First-principles data

| Crystal | Symmetry | System | experiment | Functional | Remark | ω_max(Γ) [cm-1] |
|---|---|---|---|---|---|---|
| ScNiSi | P-62m | - | - | PET-OMat-S (machine-learned potential) | without LO-TO splitting | 339 |
| WRh2Cu intermetallic | I4/mmm | - | - | DFT-HSE06 | without LO-TO splitting | 243 |
| Pd2PtSn intermetallic | P4/mmm | under biaxial strain of -1.5% in the (001) plane | - | vdW-DF2 | without LO-TO splitting | 159 |
| Ti4PAsBiSb | P2/m | - | - | DFT-r2SCAN | without LO-TO splitting | 436 |
| RbCdIrBr4Cl2 | C2 | under biaxial strain of +3.6% in the (100) plane | - | DFT-PBEsol | without LO-TO splitting | 318 |
| ordered MgGe0.5Si0.5As2 | I-4 | same cell size and shape as Mg2SnSiAs4 | - | DFT-HSE06 | without LO-TO splitting | 365 |
| ordered Si0.5Ge0.5O2 | P1 | at 6 gigapascals | - | DFT-PBEsol | without LO-TO splitting | 1090 |
| LaZrSbO6 | P312 | - | - | r²SCAN+D3(BJ)-ATM | without LO-TO splitting | 661 |
| CdLa2PbO6 (cadmium lanthanum lead oxide) | R3 | - | - | MACE-MPA-0 (machine-learned potential) | without LO-TO splitting | 529 |
| SrPdH6 | R-3m | - | - | DFT-r2SCAN | without LO-TO splitting | 2036 |
| cuprite copper(I) oxide | - | +4.5% shear deformation between [110] and [001] | unstrained Cu2O (cuprite, Pn-3m): highest zone-centre phonon = 605 cm⁻¹ (single crystal, infrared reflectance with Kramers-Kronig transformation) | PET-OMat-S+D3(BJ) (machine-learned potential) | without LO-TO splitting | 675 |
| ordered SrZr0.5Ti0.5O3 | C2/m | under biaxial strain of +1.6% in the (001) plane | - | r²SCAN+D3(BJ)-ATM | without LO-TO splitting | 805 |
| Ta2V3Re intermetallic | R-3m | - | - | PET-OMat-S (machine-learned potential) | without LO-TO splitting | 408 |
| Mg2Cd4ZnTe7 (magnesium cadmium zinc telluride) | R3m | - | - | DFT-PBEsol | without LO-TO splitting | 275 |
| InGa2P3 (indium gallium phosphide) | Imm2 | - | - | PET-OMAD-S (machine-learned potential) | without LO-TO splitting | 364 |
| MnGa2Sn6 | P-62m | - | - | MACE-MPA-0 (machine-learned potential) | not the ground state; without LO-TO splitting | 172 |
| ordered Sr0.75Ca0.25Se2 | P2 | - | - | DFT-r2SCAN | without LO-TO splitting | 249 |
| Ba2GeO4 | I4/mmm | +2% uniaxial strain along [001] | - | DFT-HSE06 | without LO-TO splitting | 528 |
| ordered Si0.5Ge0.25Sn0.25 | Cm | uniaxial strain ∥ [010]: -1% | - | GFN1-xTB (tight binding) | without LO-TO splitting | 473 |
| TiGe | P63/mmc | - | - | PET-OMAD-S (machine-learned potential) | without LO-TO splitting | 310 |
| SrCa2O3 | P-3m1 | at 6 GPa | - | DFT (LDA) | without LO-TO splitting | 534 |
| K2PbSnP2 (potassium lead tin phosphide) | P3m1 | - | - | PET-OMat-S (machine-learned potential) | without LO-TO splitting | 291 |
| LiNbO3-type NiPbO3 | - | - | - | DFT-PBEsol | doubtful: the cells may be in different spin or electronic states, so their differences needn't come from the stated change; without LO-TO splitting | 515 |
| V3Fe intermetallic | Pm-3n | under biaxial strain of -1.5% in the (001) plane | - | DFT-PBEsol | without LO-TO splitting | 379 |